DFT results

monoclinic Na2K2H4SeS3 [Cm] was studied in mBJ, where its hole mass (harmonic mean over directions) equals 1.520 m_e.

Within r2SCAN+rVV10, monoclinic PbSi3C2Ge2 [Pm] (remark: doubtful: it includes the strain energy of another functional's geometry) is found to have a formation energy of 0.4 eV/atom.

The (100) surface of beta-GaAlO3 [C2/m] (11.9 Å film) was studied in DFT-r2SCAN, where its calculated smallest direct gap equals 4.134 eV. In experiments on GaAlO3 (alloy, R-3c), the band gap is 6.45 eV (film, XPS energy-loss onset).

Within PET-OMat-S+D3(BJ) (machine-learned potential), monoclinic ZrHf2S4Se2 [C2/m] is found to have a shear modulus (Hill average) of 26.86 GPa, a Young's modulus (Hill average) of 65.42 GPa and a Poisson's ratio (Hill average) of 0.218.

A (001)-oriented surface of orthorhombic BaF2 [Pnma] (slab thickness = 4.0 Å) was studied in HSE03, where its calculated smallest direct gap equals 7.903 eV. Experiment gives bulk BaF2 (fluorite, Fm-3m) a smallest direct gap of 11.0 eV (single crystal, Γ15-Γ1 interband transition, above exciton peak, reflection spectra).

Si-site Mn (site 3 of 3) in trigonal Sn2Ge3Si3 [P3m1] (1-in-12 replacement) was studied in MACE-MPA-0 (machine-learned potential), where its substitution energy equals 1.1 eV.

Within DFT-r2SCAN, Zr substituting for Sc in ScCu2N2Cl [P-6m2] (1 in 4) is found to have a substitution energy of -0.6 eV.

A (11-20)-oriented surface of trigonal SnMgN2 [P3m1] (slab thickness = 8.6 Å) was studied in DFT-PBE, where its mean distance to the nearest neighbour equals 2.034 Å, its distance between the film's outermost nuclei equals 6.987 Å and its shortest distance between two atoms equals 1.959 Å.

A (10-10)-oriented surface of hexagonal PdTiGe [P-62m] (slab thickness = 18.9 Å) was studied in DFT-r2SCAN, where its mean distance to the nearest neighbour equals 2.551 Å, its distance between the film's outermost nuclei equals 17.56 Å and its shortest distance between two atoms equals 2.441 Å.

Within revPBE+D3(BJ), the (0001) surface of K3P [P63/mmc] (15.2 Å film) is found to have an electron affinity of 1.6 eV.

A neutral La vacancy in orthorhombic GaLaO3 [Imma] (supercell size: 30 atoms) was studied in DFT-HSE06, where its calculated widest gap near the Fermi level equals 4.140 eV, its calculated gap between filled and empty levels equals 0.000 eV, its net spin moment of the cell equals 3 μB and its largest spin moment on one atom equals 0.677 μB. When undoped GaLaO3 (Pnma) is measured, the band gap is 4.4 eV.

Within DFT (LDA), a (001)-oriented surface of cubic ZrB12 [Fm-3m] (slab thickness = 11.1 Å) is found to have a density of states within about 0.2 eV of the Fermi level of 0.165 states/eV per atom.

A neutral Yb vacancy in rhombohedral YbNaS2 [R-3m] (supercell size: 28 atoms) was studied in HSE03 (remark: 4f levels left out; 4f moments left out), where its calculated widest gap near the Fermi level equals 2.739 eV, its calculated gap between filled and empty levels equals 0.000 eV, its net spin moment of the cell equals 2.999 μB and its largest spin moment on one atom equals 0.278 μB. In experiments on undoped YbNaS2 (R-3m), the band gap is 2.7 eV (optical absorption).

A (11-20)-oriented film of Al2InN3 (ca. 10 Å thick, in the ordered crystal's own setting, outermost In sites occupied by Y) was studied in DFT-r2SCAN, where its electron affinity equals 2.2 eV.

orthorhombic GeSi7 [Pmm2] was studied in TPSS, where its calculated band gap equals 0.6 eV.

Within DFT (LDA), a (0001)-oriented surface of quartz (SiO2) [P3_221] (slab thickness = 9.1 Å) is found to have an electron affinity of 4.9 eV. Measurements on SiO2 (amorphous) find an electron affinity of 0.9 eV (298 K).